Calculated properties

Crystal	Symmetry	Case	expt.	Theory	Remark	Result
BiSb3S2Te4	Cm	-	-	PBE0	-	calculated bandgap energy 0.76 eV
Hg2SSe	P3m1	-0.75% biaxial strain in the (0001) plane	-	DFT (PBE)	-	V/N 28.6 A^3/atom
PtPdSi2	P21/m	-	-	MACE-MPA-0 (machine-learned potential)	-	V/N 15.0 A^3/atom
Zr5C2As3	R-3m	-	-	DFT (PBE)	-	near-Fermi-level density of states (DOS, window half-width ≈ 0.2 eV) 0.334 states/eV per atom
CdMg3S2Se2	P3m1	-	-	DFT (PBEsol)	-	electron effective mass m* 0.18 m0
CsCl-type SiRu	-	biaxial ε∥ = +1.6%, (001) plane	-	AM05+SOC	-	V/N 12.6 A^3/atom
cubic ZrO2	-	-	Young's modulus 200 GPa (cubic, ceramic, 293 K), C11 410 GPa (cubic, single crystal, Y2O3-stabilised, 4-20 wt% Y2O3), C12 110 GPa (cubic, single crystal); ZrO2 (baddeleyite, P21/c): shear modulus 97 GPa	r2SCAN meta-GGA	-	hole effective mass (harmonic mean over directions) 0.706 m0; G_VRH 114.1 GPa; E_VRH 298.2 GPa; elastic modulus C11 556.1 GPa; elastic modulus C12 107.6 GPa
KVOSe	Pmm2	-	-	HSE06 hybrid DFT	-	largest local spin magnetic moment μ_spin 1.982 μ_B
bcc Sb	-	-	Sb (A7, R-3m): shear modulus 20.7 GPa; Sb (rhombohedral, R-3m): Young's modulus 78 GPa, longitudinal speed of sound 3140 m/s (293 K); Sb (α-As type, R-3m): Poisson's ratio 0.25	rVV10	-	near-Fermi-level density of states (DOS, window half-width ≈ 0.2 eV) 0.674 states/eV per atom; ⟨vF⟩ 13.25 10⁵ m/s; G_VRH 14.93 GPa; E_VRH 41.00 GPa; ν (Hill average) 0.373; polycrystalline longitudinal sound velocity 3.221 km/s
rutile GeO2	P42/mnm	-	formation enthalpy -580.1 kJ/mol (298.15 K)	revPBE+D3	-	ΔEf -1.47 eV atom⁻¹
CsPbBr3	Amm2	uniaxially strained by +2.4% along [010], zero transverse strain	unstrained CsPbBr3 (Pnma): hole mass 0.26 m_e (angle-resolved photoelectron spectroscopy)	DFT-LDA	-	hole effective mass (harmonic mean over directions) 0.211 m0
Na3N	P63/mmc	-	-	DFT (PBEsol)	doubtful: the cell is unstable against strain in DFT	elastic modulus C11 35.40 GPa; elastic modulus C12 41.70 GPa; elastic modulus C13 14.73 GPa; elastic modulus C33 81.60 GPa; elastic modulus C44 12.08 GPa; G_VRH 10.82 GPa
AgO4I	I-42m	(001) biaxial strain, ε∥ = +2.4%, ε⊥ = 0	-	PBE+D3	-	strain energy 5.826 meV/atom; direction-averaged in-plane stress σip (positive for tension) 2.183 GPa
ordered WS0.5Se1.5	-	2D sheet, uniaxial ΔL/L0 = -0.8% along the in-plane direction orthogonal to a shortest lattice vector	-	r2SCAN meta-GGA	doubtful	ionization potential 5.59 eV
ordered ZnSe0.5Te0.5	P3m1	biaxial ε∥ = +3%, (0001) plane	-	PBEsol+D3	-	V/N 26.3 A^3/atom
Y3Rh2Ni2Ge4	Immm	-	-	DFT (PBE)	-	net spin moment 0.00 μB per atom